Compound; Symmetry; Case; Method; Remark; Calculated E_gap [eV]; measured
NbFeNi; Pma2, no. 28; -; DFT-HSE06; -; 0.0; -
InSe; -; two-dimensional structure, uniaxial strain εxx = -0.8%, x ∥ shortest lattice vector; PBEsol+D3(BJ); -; 1.9; -
C3H9ClSi; P2_1/m, no. 11; at 1.5 GPa; HSE06+D3; -; 7.6; -
RbAuF4; P4/mmm, no. 123; at 5 GPa; DFT-HSE06; -; 0.0; -
CrI3; Pm-3m, no. 221; -; LDA+SOC; -; 0.0; CrI3 (phase not stated): optical gap = 1.3 eV (single crystal, 1.5 K, absorption edge, in saturating magnetic field, optical absorption)
Hg6SSe2Te3; Pmm2, no. 25; constrained to the Cd6SSe2Te3 lattice; DFT-HSE06; -; 0.0; -
SnGeSc4S8; R3m, no. 160; -; DFT (LDA); -; 0.8; -
Al2BiO5; C2/c, no. 15; constrained to the In2BiO5 lattice; DFT-r2SCAN; -; 0.0; -
HgGeBi2; I-42d, no. 122; +1.6% strain applied along the [110] axis; DFT-HSE06; -; 0.0; -
AlSH; P1; on the lattice of GaSH; HSE06+D3(BJ); -; 2.8; -
MgBeZn4S6; Cm, no. 8; +2% strain applied along the [100] axis; DFT-HSE06; -; 3.8; -
Hf4Ni4BiSb3; Fmm2, no. 42; -; r2SCAN+rVV10; -; 0.0; -
SiTe; Imma, no. 74; -; HSE06+D3(BJ); doubtful; 0.2; SiTe (amorphous): optical gap = 1.24 eV (mobility edge to mobility edge transition, pump-probe reflectivity)
Ga3AlPAs3; Pmm2, no. 25; -; vdW-DF2; -; 0.9; -
Ta6FeP2; P-62m; +1.12% shear strain between [1-100] and [11-20]; PBEsol+DMFT; -; 0.0; -
Rh8Ge; I4/mmm, no. 139; -; HISS; -; 0.0; -
Sc2Co2Zn; Immm, no. 71; -; DFT-r2SCAN; -; 0.0; -
MgAgZn2Se4; P1, no. 1; -; DFT-HSE06; -; 0.0; -
La2CdZnBi2O2; P-4m2, no. 115; -; DFT-HSE06; -; 0.8; -
delafossite CuFeO2; R-3m, no. 166; -; DFT-r2SCAN; -; 0.3; band gap = 1.5 eV (delafossite, indirect, approximate)
HfZr3N4; C2/m, no. 12; -; DFT-HSE06; -; 0.0; -
AgInSn; C2/m, no. 12; -; DFT-HSE06; -; 0.0; -
Cd4HfSiO8; P2/m, no. 10; -; DFT-HSE06; -; 2.7; -
PdSe2; Pa-3, no. 205; at 10 GPa; DFT-PBEsol; -; 0.0; PdSe2 (layered pentagonal, Pbca) at ambient pressure: band gap = 0.5 eV (optical transmission and reflection)